Calculated properties

At the DFT code (PBEsol) level, Si: silicon with 3 B added and 1 Si removed, in charge state −1, structure 60b70d shows a total energy change from the initial state of -0.14 eV.

At the HSE level, Sn₂Cs₂S₃ [I2₁3, cubic] shows a calculated lowest direct bandgap of 1.64 eV.

At the BEEF-vdW against the same mixture level, CrO₃ [Ama2, orthorhombic] (compare: mixture) shows a reaction energy for formation from competing phases with the BEEF-vdW functional of -222 meV atom⁻¹.

At the r2SCAN+rVV10 level, PdCs₂Br₄ [I4/mmm, tetragonal] shows an incompressibility of 11 GPa, an elastic shear modulus of 6 GPa and a Young's modulus E of 15 GPa.

At the r²SCAN level, Mg₂KCsF₆ [P4/mmm, tetragonal] shows a net spin moment of 0.00 μB/atom.

According to r2SCAN+U, a neutral vacant oxygen site in α-FeNaO₂ [R3̄m, rhombohedral] has a vacancy-induced change in total magnetic moment of 2 μ_B.

At the r2SCAN+rVV10 level, Tl₄CsCl₅ [P4/m, tetragonal] shows a net spin moment of 0.00 μB/atom.

According to r²SCAN, Rb₂Si₃B₂O₁₀ [I2₁2₁2₁, orthorhombic] has a volume of 13.1 Å³/atom.

According to a hydrogen-like model (on r2SCAN+rVV10's band mass), Ag vacancy in LuAgTe2 [P-421m] (remark: a hydrogen-like estimate) has an acceptor CTL w.r.t. VBM of 0.02 eV and a depth of the deepest CTL from the closest band edge of 0.02 eV.

At the VASP (PBEsol) level, AlAs grown at 900 °C and anion share 0.34 with Be and Te doping concentrations of 10^19.12 and 10^19.1 cm⁻³ shows a log₁₀ of the valence-band hole concentration in cm⁻³ of 17.58, a log10 concentration at the solubility limit (at./cm³) of 19.72 and a dopant supersaturation of -0.315 eV.

At the r²SCAN level, Ca5Pd2Ge [Ima2] shows a formation enthalpy of -0.58 eV/atom.

At the GGA-PBE level, SrCN2 [I4/mcm] (compare: structure) shows a volume per atom (PBE) of 14.30 Å³/atom and a PBE formation energy of -0.773 eV/atom. Measurements on SrCN2 (R-3m) find a volume of 17.12 Å³/atom (293 K, diffraction). Measurements on SrCN2 (phase not stated) find a formation enthalpy of -72.5 kcal/mol (298 K).